{"compound": "ordered Cd0.8Hg0.2Te", "space_group": "I-4", "method": "GLLB-SC", "calculated smallest direct gap [eV]": 0.888, "measured": "Cd0.8Hg0.2Te (alloy, F-43m): band gap 1.05 eV (300 K, optical transmission)"}
{"compound": "francium sodium aluminum fluoride (Fr2NaAlF6)", "space_group": "Fm-3m", "method": "r²SCAN", "remark": "without LO-TO splitting", "highest zone-center phonon frequency [cm⁻¹]": 523}
{"compound": "Sc2MoGa3", "space_group": "R-3m", "method": "HSE06", "calculated band gap [eV]": 0.00}
{"compound": "La3Au3Sb2AsH3", "space_group": "R3", "method": "PET-MAD-S 1.6 (machine-learned potential)", "volume [Å³ per atom]": 20.2}